tetragonal Cs2GeF2Cl4 in I4/mmm, pressure: 2 GPa by HSE => calculated band gap 4.3 eV
monoclinic Ca6Se3Te2S in C2/m by GGA-PBEsol => bulk modulus 48 GPa
cubic Ti7Ge in Pm-3 by GGA-PBEsol => ΔEf -0.2 eV atom⁻¹
cubic Ga4PN3 in Pm-3m by GGA-PBEsol => ΔEf 0.2 eV atom⁻¹
monoclinic GeIBr2 in C2/m by RS-DDH => calculated lowest direct bandgap 4.562 eV
Li2Ba2ZrSe4S in Cm by GGA-PBEsol (remark: doubtful) => mean electronic dielectric constant ε∞ 7.038, polarization-averaged long-wavelength refractive index 2.653
rhombohedral MgHg3S2Se2 in R3m by r2SCAN+SOC => average DOS within approximately ±0.2 eV of the Fermi level 0.389 states/eV per atom
ScTi2Si2 in P4/mbm by HSE => atomic volume 16 Å³ per atom
cubic Lu4C3 in I-43d by SevenNet-l3i5 (machine-learned potential) => bulk modulus 114 GPa
monoclinic KNa5H4F2 in Cm by GGA-PBEsol => polycrystalline transverse sound velocity 3.213 km/s, Debye temperature from elastic wave velocities 434.0 K
trigonal HgMg3S2Te2 in P3m1 by GGA-PBEsol => conduction-band effective mass 0.12 m_0
monoclinic WAlO4 in C2/m by HSE => calculated band gap 2.3 eV
rhombohedral In4AlPAs4 in R3m by r²SCAN => harmonic average of the effective mass of holes over crystal directions 0.109 m_0
hexagonal Hf2TiMnAl3 in P6mm, +2% uniaxial deformation along [11-20], cell otherwise fixed by MACE-MPA-0 (machine-learned potential) => lowest Γ-point phonon frequency excluding acoustic modes (imaginary reported as negative) 102.7 1/cm
hexagonal KSrCO3F in P-6m2, (0001) biaxial strain, ε = -2% by DFT-LDA => atomic volume 14 Å³ per atom [lab value: unstrained KSrCO3F (P-6m2): volume 16.07 Å³/atom (293 K, diffraction)]
tetragonal Cs2TaOBrF4 in I4mm by r²SCAN (remark: without LO-TO splitting) => highest Γ-point phonon frequency 918 1/cm